Calculated properties

- wurtzite magnesium telluride [#186], (10-10)-plane biaxial strain: +3%: PET-OMAD-S+D3(BJ) (machine-learned potential) volume 32.9 Å³ per atom; vs measured: unstrained MgTe (P63mc): volume 32.42 Å³/atom (diffraction)
- hexagonal GST147 [#164], (0001)-plane biaxial strain: +2.4%: rVV10 lattice constant a 4.483 Å, lattice constant c 23.34 Å, density 5.940 g/cm³, mean distance to the nearest neighbour 3.100 Å, shortest distance from Ge to its first shell of neighbours 3.089 Å, longest distance from Ge to its first shell of neighbours 3.089 Å; vs measured: unstrained GeSb4Te7 (trigonal, P-3m1): a = 4.25, c = 23.852 Å, density 6.503 g/cm³ (calculated from lattice parameters)
- orthorhombic zirconium tantalum niobium nitride (ZrTaNb2N4) [#25], (001)-plane biaxial strain: -3%: DFT (r2SCAN) (remark: doubtful) energy relative to the unstrained cell 42.94 meV/atom
- hexagonal Co-Rh compound Co3Rh [#187]: DFT (r2SCAN) (remark: doubtful: it includes the strain energy of another functional's geometry) formation energy 0.04 eV per atom
- orthorhombic FRb2Te2Y [#65]: DFT-PBEsol formation energy -1.58 eV per atom
- triclinic InSbTe3 [#2]: vdW-DF-cx volume 31.4 Å³ per atom
- tetragonal Fe-Pt-Mn compound Fe2PtMn9 [#123], uniaxial strain ∥ [100]: +3%: DFT (LDA) density of states within about 0.4 eV of the Fermi level 1.425 states/eV per atom, energy relative to the unstrained cell 8.717 meV/atom, uniaxial stress, positive in tension 8.584 GPa
- ScGa2AlO6 [R3]: SevenNet-l3i5 (machine-learned potential) volume 10.2 Å³ per atom
- orthorhombic trisodium antimonide (Na3Sb) [#25], under an applied pressure of 2 GPa: WC (remark: doubtful) density of states within about 0.2 eV of the Fermi level 0.205 states/eV per atom, mean Fermi velocity 7.134 10⁵ m/s
- tetragonal zinc tin oxide (ZnSnO2) [#129]: PBE+D3(BJ) formation energy -1.21 eV per atom
- monoclinic vanadium tungsten titanium oxide (V2WTiO8) [#6], keeping the Hf2WTiO8 lattice: LDA+U density of states within about 0.4 eV of the Fermi level 0.176 states/eV per atom, spin polarisation near the Fermi level 56.09 %, largest spin moment on one atom 1.810 μB
- orthorhombic barium strontium hafnium oxide (Ba2SrHf3O9) [#38], keeping the Ba2SrTi3O9 lattice: DFT (r2SCAN) (remark: doubtful) hole mass (harmonic mean over directions) 1.203 m_e